Computed values

DFT (r2SCAN) run on CaHfN2 [R-3m, rhombohedral] finished: cell volume per atom = 13.0 A^3/atom
DFT (r2SCAN) run on ordered Hf1.5Zr0.5Co [Pmc21, orthorhombic] finished: cell volume per atom = 18.1 A^3/atom
DFT (PBEsol) run on SrCaCd2P3 [Cm, monoclinic] finished: cell volume per atom = 22.7 A^3/atom
DFT (PBEsol) run on MgRuGa [Amm2] finished: cell volume per atom = 14.6 A^3/atom
DFT (r2SCAN) run on BaLaTe2 [R-3m, rhombohedral] finished: cell volume per atom = 38.3 A^3/atom
DFT (r2SCAN) run on SrZn2 [P63/mmc, hexagonal] finished: cell volume per atom = 22.2 A^3/atom [lab value: SrZn2 (Imma): volume 24.28 Å³/atom (diffraction)]
rev-vdW-DF2 run on CdCl2-type CdBr2 [R-3m] finished: cell volume per atom = 29.1 A^3/atom
DFT (r2SCAN) run on ZrPdGe [Pnma, orthorhombic] finished: cell volume per atom = 17.1 A^3/atom
DFT (PBEsol) run on In6GaBi [P4/mmm] finished: cell volume per atom = 25.5 A^3/atom
hybrid DFT (HSE06) run on KLiS [P4/nmm] finished: cell volume per atom = 21.5 A^3/atom
hybrid DFT (HSE06) run on LaY3AgAu [I4/mmm, tetragonal] finished: cell volume per atom = 27.9 A^3/atom
r2SCAN+SOC run on La2Cu2O5 [Pbam, orthorhombic] finished: cell volume per atom = 12.4 A^3/atom [lab value: volume 12.44 Å³/atom (10 K, diffraction)]
DFT (LDA) run on TlHgInBrCl5 [P1, triclinic] (remark: doubtful: it relaxed to a cell whose proportions differ from the given one's by over 8%) finished: cell volume per atom = 27.6 A^3/atom
DFT (PBEsol) run on FeRhNi2 [I4/mmm, tetragonal] finished: cell volume per atom = 11.6 A^3/atom
DFT (r2SCAN) run on Au9Sn [C2/m, monoclinic] finished: cell volume per atom = 18.1 A^3/atom
hybrid DFT (HSE06) run on SrMgC4 [C2/m, monoclinic] finished: cell volume per atom = 15.5 A^3/atom
DFT (r2SCAN) run on Fe5Si [P4/mmm, tetragonal] finished: cell volume per atom = 11.5 A^3/atom
GFN1-xTB (tight binding) run on Ge5C3 [I-42m, tetragonal] finished: cell volume per atom = 15.1 A^3/atom
DFT (PBEsol) run on SrLa4Mg [P4/mmm, tetragonal] finished: cell volume per atom = 35.2 A^3/atom
PET-OMat-S (machine-learned potential) run on Zn2SSe [Pmc21] finished: cell volume per atom = 21.9 A^3/atom
DFT (r2SCAN) run on Ba2SrCaTe4 [P2/m] finished: cell volume per atom = 39.5 A^3/atom
r2SCAN-L run on AgZn2AlS4 [I-42m, tetragonal] finished: cell volume per atom = 20.4 A^3/atom
DFT (PBEsol) run on FeNi6 [R-3, rhombohedral] finished: cell volume per atom = 10.5 A^3/atom
r2SCAN+D3(BJ) run on CaIn2Bi2 [P63/mmc, hexagonal] finished: cell volume per atom = 33.7 A^3/atom